When NaAgCoO<sub>2</sub> (space group C2/m) is calculated with PBE+U, the cell volume per atom is 14.2 Å³ per atom.

When MgNiFe4O8 (space group R3m) is calculated with PBEsol (remark: doubtful: a reported test of magnetic order or of stability may not show what is said of it), the net magnetic moment μ is 0.43 μB per atom. Experiment gives MgNiFe4O8 (alloy, Fd-3m) a saturation moment per atom of 0.2132 μB (nanostructure, 5 K, SQUID saturation magnetization).